{"formula": "ZrGeTe", "sg": "P4/nmm", "xc": "r2SCAN meta-GGA", "calculated band gap [eV]": 0.00, "measured": "band gap = 0 eV (tetragonal ZrSiS-type (PbFCl-type), metallic, no gap)"}
{"formula": "marcasite-type NiSe2", "sg": "Pnnm", "xc": "HSE06 hybrid DFT", "calculated band gap [eV]": 1.57}
{"formula": "BeAl2SiO6", "sg": "Pnma", "xc": "r2SCAN+rVV10", "formation energy [eV/atom]": -3.15}
{"formula": "Cs3Mg2ZnAs3", "sg": "C2/m", "xc": "r2SCAN+rVV10", "formation energy [eV/atom]": -0.75}
{"formula": "Ca5Ir2ICl", "sg": "I4/mcm", "xc": "r2SCAN meta-GGA", "shear modulus [GPa]": 12, "Young's modulus [GPa]": 32}
{"formula": "Sr(NO3)2 (strontium dinitrate)", "sg": "Pa-3", "case": "(100) surface", "xc": "r2SCAN meta-GGA", "surface energy [J/m2]": 0.28}
{"formula": "Na2CaAl2SiO4(PO4)2", "sg": "Ibca", "xc": "HSE06 hybrid DFT", "calculated band gap [eV]": 6.99}
{"formula": "CuInSiS4", "sg": "I-4", "xc": "r2SCAN+rVV10", "shear modulus [GPa]": 29, "Young's modulus [GPa]": 74}
{"formula": "CdFe16Ge7O32", "sg": "Cm", "xc": "r2SCAN+U", "states at Fermi level [per eV per atom]": 0.22}
{"formula": "(11-20)-oriented CoNiGa2Ge surface", "sg": "P3m1", "case": "NSP calculation", "xc": "DFT (PBEsol)", "surface energy [J/m2]": 1.37}
{"formula": "Sc2Hf3CN4", "sg": "I4/mmm", "xc": "r2SCAN meta-GGA", "shear modulus [GPa]": 193, "Young's modulus [GPa]": 459}
{"formula": "Sc2TeS2", "sg": "Immm", "xc": "r2SCAN meta-GGA", "bulk modulus [GPa]": 55}
{"formula": "TaNbO5", "sg": "P21/m", "xc": "HSE06 hybrid DFT", "calculated least direct gap [eV]": 4.38, "calculated band gap with spin-orbit coupling [eV]": 3.66}
{"formula": "L11 PtAg", "sg": "R-3m", "xc": "DFT (PBEsol)", "density [g/cm³]": 16.11, "energy above competing phases [meV/atom]": -14, "states at Fermi level [per eV per atom]": 0.40}
{"formula": "AuAlTe2", "sg": "I-42d", "xc": "r2SCAN meta-GGA", "bulk modulus [GPa]": 56}
{"formula": "Cr4Co2IrPt", "sg": "Pmmn", "xc": "DFT-LDA", "shear modulus [GPa]": 150, "Young's modulus [GPa]": 390}